- CaAuAgIn(110) surface (F-43m, no. 216), 9.8 Å film: r²SCAN+rVV10 (remark: doubtful: it includes the strain energy of another functional's geometry) surface energy γ 0.9 J m⁻²
- CaAl3Ge (P1), As substituting for Ge, 11.1% As: DFT (LDA) near-Fermi-level density of states (DOS, window half-width ≈ 0.4 eV) 0.420 states/eV per atom
- PtTe (R-3m, no. 166), P substituting for Pt, 1 in 14: r²SCAN+rVV10 (remark: doubtful) substitution energy 1.3 eV
- ThSi2-type YSi2, Sr substituting for Y, 1 in 10: PBEsol+SOC near-Fermi-level density of states (DOS, window half-width ≈ 0.4 eV) 0.430 states/eV per atom
- Zr2Ti2NbN5 (R3m): hybrid DFT (HSE06) near-Fermi-level density of states (DOS, window half-width ≈ 0.4 eV) 0.328 states/eV per atom
- InCdBr3(010) surface (Pnma, no. 62), 8.1 Å film: N12 ionization energy 5.8 eV
- SrSnF6(001) surface (Fm-3m, no. 225), 8.7 Å film: r²SCAN+D3(BJ) E_vac − E_CBM 3.3 eV
- Sr3Cd2P4 (C2/m, no. 12), Si substituting for P (8-fold site), 1 in 16: DFT (PBEsol) (remark: doubtful) total magnetization of the cell 0.195 Bohr magnetons, highest spin magnetic moment among all atomic sites 0.016 Bohr magnetons
- Mg2NiPdO6 (R3): DFT (r2SCAN) compression modulus 181 GPa
- Hf2Fe3Sn (P63/mmc), neutral Sn vacancy, 36-atom cell, from the pure elements: r²SCAN+rVV10 formation enthalpy 3.3 eV
- NaHgPS4 (I-4), (100) surface, 9.5 Å film: PET-OMat-S (machine-learned potential) (remark: doubtful: the cells may differ in a second way, such as a distortion that only some of them made, so their differences needn't come from the stated change) surface energy γ 0.1 J m⁻²
- Sc2Pd3Al (P-3m1), neutral Al-on-Pd antisite (next to 1 Al, 6 Pd and 7 Sc), 48-atom cell, from the pure elements: rev-vdW-DF2 (remark: doubtful: it includes the strain energy of another functional's geometry) formation enthalpy 0.9 eV
- Mn2Pt5Zn (Pbam), (100) surface, 5.4 Å film: DFT (r2SCAN) spin polarization near the Fermi level 7.76 %, highest spin magnetic moment among all atomic sites 4.311 Bohr magnetons
- 3R-AgInO2, Ti substituting for In, 1 in 7: TASK computed max. energy gap near E_F 1.586 eV, computed gap between the highest occupied and lowest unoccupied levels 0.000 eV; vs measured: undoped AgInO2 (α, delafossite, R-3m): band gap 1.92 eV
- AgCu4 (P4/nmm, no. 129), Co substituting for Cu (site 3 of 4), 6.25% Co: DFT (PBEsol) near-Fermi-level density of states (DOS, window half-width ≈ 0.4 eV) 0.438 states/eV per atom, spin polarization near the Fermi level -29.61 %, total magnetization of the cell 1.356 Bohr magnetons, highest spin magnetic moment among all atomic sites 1.405 Bohr magnetons
- Hf2TiCrN4(100) surface (I-4m2, no. 119), 6.6 Å film: DFT (PBEsol) (remark: doubtful) spin polarization near the Fermi level 25.57 %
- MgMnSi(100) surface (P4/nmm, no. 129), 5.7 Å film: MACE-MPA-0 (machine-learned potential) surface energy γ 1.3 J m⁻²
- La3TiBi5 (P63/mcm, no. 193): DFT (PBEsol) atomic volume 29 Å³/atom; vs measured: volume 29.26 Å³/atom (293 K, diffraction)
- Sc3Pt4In (R-3m, no. 166), neutral Sc vacancy defect (14-fold site), 32-atom cell, from the pure elements: PET-MAD-S 1.6 (machine-learned potential) formation enthalpy 3.2 eV
- NiCdF6 (R-3, no. 148), Ag substituting for Cd, 1 in 4: DFT (r2SCAN) (remark: doubtful: two programs disagree under PBEsol) R at 589 nm 17.42 %, refractive index at a wavelength of 589 nm 2.099
- Li4OBr2(100) surface (I4/mmm, no. 139), 5.8 Å film: PET-OMat-S (machine-learned potential) surface energy γ 0.4 J m⁻²
- ordered In0.5Ga0.25Al0.25P (Pc, no. 7), neutral In-on-P antisite defect (next to 1 Al, 2 Ga and 1 In), 32-atom cell: DFT (PBEsol) (remark: doubtful: the moment doesn't fit the electron count, so bands are partly filled on this k-mesh) total magnetization of the cell 0.638 Bohr magnetons, highest spin magnetic moment among all atomic sites 0.071 Bohr magnetons
- AgSe2O5 (P-1), Zn substituting for Ag, 1 in 4: rVV10 substitution energy -2.4 eV
- Pt3Si (I4/mcm): hybrid DFT (HSE06) atomic volume 15 Å³/atom
- YSI (Pmmn, no. 59): r²SCAN+D3(BJ) (remark: doubtful) electron band mass 0.73 m_e
- YSc2GaN (P4/mmm), neutral O interstitial, 30-atom cell: DFT (PBEsol) near-Fermi-level density of states (DOS, window half-width ≈ 0.4 eV) 0.429 states/eV per atom
- Hf2ZrSn2Se10 (P-3m1), S substituting for Se (site 5 of 5), 1 in 30: r²SCAN0 computed max. energy gap near E_F 2.007 eV, computed gap between the highest occupied and lowest unoccupied levels 2.007 eV
- AgInSe2O8 (C2/m), neutral O vacancy (site 3 of 3), 36-atom cell: BEEF-vdW computed max. energy gap near E_F 1.519 eV, computed gap between the highest occupied and lowest unoccupied levels 1.519 eV
- Ge3Si2 (I41/amd), neutral H interstitial, 30-atom cell: hybrid DFT (HSE06) computed max. energy gap near E_F 0.482 eV, computed gap between the highest occupied and lowest unoccupied levels 0.000 eV; vs measured: Si0.4Ge0.6 (alloy, amorphous): optical gap 1.41 eV (film, hydrogenated alloy)
- LaZnHfAs3 (P21/m), neutral As vacancy (next to 2 Hf, 3 La and 1 Zn), 24-atom cell: hybrid DFT (HSE06) near-Fermi-level density of states (DOS, window half-width ≈ 0.4 eV) 0.131 states/eV per atom
- W2Se3Te (P2/m), sheet, 1 layer: r²SCAN+D3(BJ)-ATM cleavage energy 0.3 J m⁻²
- NbRu3 (I4/mmm, no. 139), Co substituting for Ru (site 2 of 2), 1 in 24: DFT (PBEsol) substitution energy 0.0 eV